{"formula": "MnCu2", "sg": "Pnma", "xc": "SevenNet-0 (machine-learned potential)", "remark": "doubtful: it relaxed to a cell whose proportions differ from the given one's by over 8%; without LO-TO splitting", "maximum zone-center phonon frequency (no LO-TO splitting) [cm⁻¹]": 238}
{"formula": "wurtzite SiGe", "sg": "P63mc", "case": "+1.2% biaxial strain in the (11-20) plane", "xc": "Tersoff (force field)", "remark": "without LO-TO splitting", "maximum zone-center phonon frequency (no LO-TO splitting) [cm⁻¹]": 442, "measured": "Si0.5Ge0.5 (diamond-type random alloy, Fd-3m): highest zone-centre phonon = 490 cm⁻¹ (film, 300 K, Raman scattering)"}
{"formula": "cubic CoOs", "sg": "No. 221", "xc": "GGA-PBEsol", "remark": "without LO-TO splitting", "maximum zone-center phonon frequency (no LO-TO splitting) [cm⁻¹]": 212}
{"formula": "OPb", "case": "atomically thin sheet", "xc": "GGA-PBEsol", "remark": "without LO-TO splitting", "maximum zone-center phonon frequency (no LO-TO splitting) [cm⁻¹]": 480}